DFT results

tetragonal ZrTaB$_2$ (P4/mmm) by MACE-MPA-0 (machine-learned potential) => volume 13.4 Å³/atom
alpha-lithium metaaluminate (R-3m), +0.8% biaxial strain in the (11-20) plane by rigid-ion Morse (force field) => volume 8.0 Å³/atom; vs observed: unstrained LiAlO2 (P41212): volume = 10.52 Å³/atom (diffraction)
zinc-blende ZnS by DFT (PBEsol) => volume 19.3 Å³/atom; vs observed: volume = 20.51 Å³/atom (diffraction)
cubic WV$_2$ (Fd-3m) by DFT (PBEsol) => volume 13.8 Å³/atom
cubic NbMo (Pm-3m) by DFT (PBE) => volume 16.8 Å³/atom
tetragonal ScIrSi$_3$ (I4mm) by DFT (PBE) => volume 16.6 Å³/atom
AlB2-type yttrium diboride by DFT (PBE) => volume 12.1 Å³/atom; vs observed: volume = 11.98 Å³/atom (diffraction)
beta-nickel monoaluminide by DFT (PBEsol) => volume 11.7 Å³/atom; vs observed: volume = 11.96 Å³/atom (diffraction)
cubic double perovskite barium magnesium tungstate, at 2.5 GPa by PET-OMat-S (machine-learned potential) => volume 13.6 Å³/atom; vs observed: Ba2MgWO6 (Fm-3m) at ambient pressure: volume = 13.32 Å³/atom (diffraction)
B2 cobalt monoaluminide by optB86b-vdW => volume 11.4 Å³/atom
fluorite CdF2 (Fm-3m), +2.4% biaxial strain in the (001) plane by PET-OMAD-S (machine-learned potential) => volume 13.4 Å³/atom; vs observed: unstrained CdF2 (Fm-3m): volume = 13.03 Å³/atom (diffraction)
tetragonal GaAl$_2$As$_3$ (I-4m2) by DFT (PBEsol) => volume 22.9 Å³/atom
body-centered tetragonal indium metal, +2% uniaxial strain along [100] by AM05 => volume 26.0 Å³/atom; vs observed: unstrained In (I4/mmm): volume = 25.49 Å³/atom (diffraction)
B2 RuTi (Pm-3m) by DFT (r2SCAN) => volume 14.4 Å³/atom; vs observed: volume = 14.42 Å³/atom (diffraction)
D022 hafnium trialuminide by PET-OMat-S (machine-learned potential) => volume 17.3 Å³/atom
Zn2SSe (P-4m2), +4.5% biaxial strain in the (001) plane by Stillinger-Weber (force field) => volume 22.3 Å³/atom
rock-salt CaSe (Fm-3m) by DFT (PBEsol) => volume 25.2 Å³/atom
cubic RbKMg$_2$F$_6$ (Fm-3m) by PET-OMAD-S (machine-learned potential) => volume 13.1 Å³/atom
cubic La$_3$ScN (Pm-3m) by DFT (PBEsol) => volume 26.3 Å³/atom
Pd2GeSi (P4/mmm) by PET-OMat-S (machine-learned potential) => volume 15.4 Å³/atom
α-elemental magnesium by DFT (PBEsol) => volume 22.5 Å³/atom; vs observed: volume = 23.24 Å³/atom (diffraction)
HfMoC2 (P-4m2) by PET-MAD-S 1.6 (machine-learned potential) => volume 14.2 Å³/atom
Cu3Au-type Pt$_3$Zn by PET-OMat-S (machine-learned potential) => volume 15.1 Å³/atom; vs observed: volume = 14.75 Å³/atom (diffraction)
α-tungsten monocarbide by DFT (r2SCAN) => volume 10.4 Å³/atom; vs observed: volume = 10.32 Å³/atom (diffraction)
w-BN (P63mc) by r2SCAN+rVV10 => volume 5.9 Å³/atom; vs observed: BN (F-43m): volume = 5.91 Å³/atom (diffraction)
zinc-blende indium monophosphide, +1% biaxial strain in the (111) plane by Vashishta (force field) => volume 25.6 Å³/atom; vs observed: unstrained InP (F-43m): volume = 25.27 Å³/atom (diffraction)
rhombohedral NaNCO (R3m), +1.5% biaxial strain in the (0001) plane by DFT (r2SCAN) => volume 14.1 Å³/atom; vs observed: unstrained NaNCO (R3m): volume = 13.93 Å³/atom (diffraction)
cubic antiperovskite Ca$_3$NSb, -2% biaxial strain in the (111) plane by DFT (PBEsol) => volume 21.6 Å³/atom; vs observed: unstrained Ca3NSb (Pm-3m): volume = 22.87 Å³/atom (diffraction)
trigonal CaGaSnH (P3m1) by DFT (PBE) => volume 20.7 Å³/atom; vs observed: volume = 20.68 Å³/atom (diffraction)
cubic Pt$_3$Au (Pm-3m) by DFT (PBEsol) => volume 15.5 Å³/atom
tetragonal Tl$_2$CdCl$_4$ (I4/mmm) by DFT (r2SCAN) => volume 30.3 Å³/atom
tetragonal Ge$_3$Sn (P-4m2) by DFT (PBEsol) => volume 25.6 Å³/atom